Simulation summary

| compound | symmetry | theory | volume [Å³/atom] | measured |
|---|---|---|---|---|
| L21 Co2TiAl | - | LDA | 11.6 | - |
| AuGa2 | Fm-3m | OFR2 | 18.6 | volume = 18.57 Å³/atom (diffraction) |
| CdI2-type titanium dichloride | P-3m1 | revPBE+D3 | 19.2 | - |
| α-calcium | - | MS2 | 42.3 | volume = 43.93 Å³/atom (298 K, diffraction) |
| spinel zinc chromite | - | optB88-vdW | 10.4 | volume = 10.32 Å³/atom (298 K, diffraction) |
| BaFe12O19 | P63/mmc | LDA | 8.9 | volume = 10.55 Å³/atom (diffraction) |
| kagome CsTi3Bi5 | - | AM05 | 31.1 | - |
| ferruccite (sodium fluoroborate) | Cmcm | rVV10 | 11.8 | volume = 12.11 Å³/atom (diffraction) |